| formula | space group | system | theory | remark | result | observed |
|---|---|---|---|---|---|---|
| NbNiSi | F-43m | - | PET-OMat-S (machine-learned potential) | - | minimum optical phonon frequency ω_min at the Γ point (imaginary modes negative) 245.8 1/cm | - |
| Pt2Ni2Ga3Al3 | Pm | +3% (001) biaxial strain | SevenNet-l3i5 (machine-learned potential) | - | strain energy per atom 14.55 meV per atom; average in-plane stress (tensile positive) 4.959 GPa | - |
| ordered W0.375Mo0.625N | Cm | +2% (001) biaxial strain | GGA-PBEsol | - | average volume per atom 10.2 Å^3/atom | - |
| ordered CdSe0.75Te0.25 | P3m1 | uniaxial strain ε = -1.5% along [0001] | bond-order (force field) | without LO-TO splitting | highest-frequency Γ mode without LO–TO splitting 223 1/cm | - |
| MnPt2Co | P3m1 | - | GGA-PBEsol | not the ground state | average volume per atom 13.6 Å^3/atom | - |
| cubic BaZrO3 | Pm-3m | +2% biaxial strain in the (110) plane | GW (G₀W₀@LDA) | - | calculated band-gap energy 4.58 eV | unstrained BaZrO3 (cubic perovskite, Pm-3m): band gap = 5.3 eV |
| SrCa2F6 | P-3m1 | biaxially strained by -3.6% in the (0001) plane, cell otherwise fixed | r²SCAN | - | calculated lowest direct bandgap 8.474 eV | - |
| BaSr2Zr3O9 | P-3m1 | - | HSE | - | calculated lowest direct bandgap 4.979 eV | - |
| MgCdSn2O6 | R3 | -2% (0001) biaxial strain | GGA-PBE | - | electron band mass 0.23 mₑ | - |
| CuPt7 | Fm-3m | - | MACE-MPA-0 (machine-learned potential) | - | average volume per atom 15.2 Å^3/atom | volume = 14.77 Å³/atom (diffraction) |
| rock-salt BaSe | Fm-3m | +2.4% biaxial strain in the (001) plane | MACE-MPA-0 (machine-learned potential) | - | minimum optical phonon frequency ω_min at the Γ point (imaginary modes negative) 84.36 1/cm | - |
| 4H-silicon carbide | - | uniaxial ε_[0001] = -3%, ε⊥ = 0 | GFN1-xTB (tight binding) | - | calculated lowest direct bandgap 3.182 eV | unstrained SiC (3C, F-43m): smallest direct gap = 6.0 eV (298 K) |
| HfZr2TiO8 | C222 | - | rev-vdW-DF2 | doubtful | mh* (harmonic average over directions) 2.748 mₑ | - |
| La2ScAlO6 | P4/mmm | at 6 GPa | rSCAN | - | calculated band-gap energy 3.33 eV | - |
| PbMn2SeTe2 | Imm2 | - | DFT-LDA | doubtful: it includes the strain energy of another functional's geometry | formation energy per atom 0.23 eV/atom | - |
| lanthanum lutetium oxide | P3m1 | - | SCAN | - | calculated lowest direct bandgap 4.935 eV | LaLuO3 (Pnma): optical gap = 5.6 eV (at an unstated temperature, on a single crystal) |
| Zn6S2Se3Te | P3m1 | - | PET-OMAD-S+D3(BJ) (machine-learned potential) | - | bulk modulus 68 GPa | - |
| cinnabar-type mercury telluride | - | external pressure of 2 GPa | GGA-PBEsol | - | average volume per atom 28.3 Å^3/atom | HgTe (F-43m) at ambient pressure: volume = 33.70 Å³/atom (diffraction) |
| Ga6Al2P7As | P3m1 | +2.25% (0001) biaxial strain | r²SCAN | - | lattice strain perpendicular to the (0001) planes -0.789 % | - |
| Eu3Pd4As4 | Pmmm | - | PBE+U | - | average volume per atom 21.8 Å^3/atom | - |
| InGaSe2 | - | sheet | MACE-MPA-0+D3(BJ) (machine-learned potential) | - | formation energy per atom -0.47 eV/atom | - |
| KBiZrTiO6 | Cm | - | MACE-MPA-0 (machine-learned potential) | - | minimum optical phonon frequency ω_min at the Γ point (imaginary modes negative) 78.35 1/cm | - |
| NaScHf2O6 | I-42m | - | GGA-PBEsol | - | calculated band-gap energy 3.19 eV | - |
| ordered Ta0.5Nb0.5C | P-6 | - | DFT-LDA | doubtful: it includes the strain energy of another functional's geometry | formation energy per atom -0.15 eV/atom | - |
| Co3Ni4Ge4 | P3m1 | -0.5% (11-20) biaxial strain | GGA-PBEsol | - | average volume per atom 11.8 Å^3/atom | - |
| lithium | Fm-3m | +2% (111) biaxial strain | PET-MAD-S 1.6 (machine-learned potential) | - | strain energy per atom 1.711 meV per atom; average in-plane stress (tensile positive) 0.643 GPa | - |
| InGa3AlN5 | Cm | uniaxial strain ε = +2% along [100] | GGA-PBE | - | lattice parameter a 11.05 Å; unit-cell edge length b 3.253 Å; unit-cell edge length c 8.025 Å; mass density 5.621 g cm⁻³; average nearest-neighbor distance 1.968 Å; d_min(N–first shell) 1.904 Å | - |
| Be2TaVP2 | P-6m2 | - | GGA-PBEsol | - | average volume per atom 11.5 Å^3/atom | - |
| ZrTi2GeO8 | Cm | shear strain of +3% between the [100] and [010] directions | DFT-LDA | - | strain energy per atom 1.125 meV per atom; σ_shear 1.033 GPa | - |
| tin monoxide | Cmc21 | external pressure of 4 GPa | rev-vdW-DF2 | - | maximum distance from O to its first-shell neighbors 2.412 Å; relative change in volume ΔV/V0 -10.80 % | - |
| Ti3VO8 | P-4m2 | uniaxial strain ε = +1.6% along [001] | LDA+U | - | highest spin moment of any atom 1.103 μ_B | - |
| HfO2 | P-3m1 | +1.8% shear strain between [11-20] and [0001] | GGA-PBEsol | - | calculated lowest direct bandgap 4.969 eV | unstrained HfO2 (phase not stated): smallest direct gap = 5.9 eV |